With MACE-MPA-0 (machine-learned potential), we obtain for orthorhombic ordered Ge₀.₇₅Si₀.₂₅O₂ (Pmmm) a cell volume per atom of 9 Å³ per atom. Calculations on orthorhombic ZrSi (Cmcm) with DFT-PBE yield a cell volume per atom of 21 Å³ per atom. As measured, it has a volume of 17.49 Å³/atom (diffraction). With DFT (LDA), we obtain for orthorhombic LiCo₃O₄ (Cmmm) (at 20 GPa) (remark: doubtful) a cell volume per atom of 7 Å³ per atom. Calculations on SrZrN2 (R-3m) (-0.8% biaxial strain in the (0001) plane) with DFT (LDA) yield a cell volume per atom of 14 Å³ per atom. Calculations on tetragonal LiPbTiH₆ (P4₂/mmc) with PET-OMat-S (machine-learned potential) yield a cell volume per atom of 12 Å³ per atom. Calculations on PtS2 (P-3m1) (-1% uniaxial strain along [11-20]) with PBE+D3(BJ) yield a cell volume per atom of 17 Å³ per atom. Experiment gives unstrained PtS2 (P-3m1) a volume of 18.26 Å³/atom (diffraction). With PBE+D3(BJ), we obtain for trigonal HfZrBr₃Cl₃ (P31m) (at 2 GPa) a cell volume per atom of 26 Å³ per atom. With DFT-r2SCAN, we obtain for rhombohedral ordered In₀.₇₅Ga₀.₂₅As (R3m) (+0.8% biaxial strain in the (0001) plane) a cell volume per atom of 27 Å³ per atom.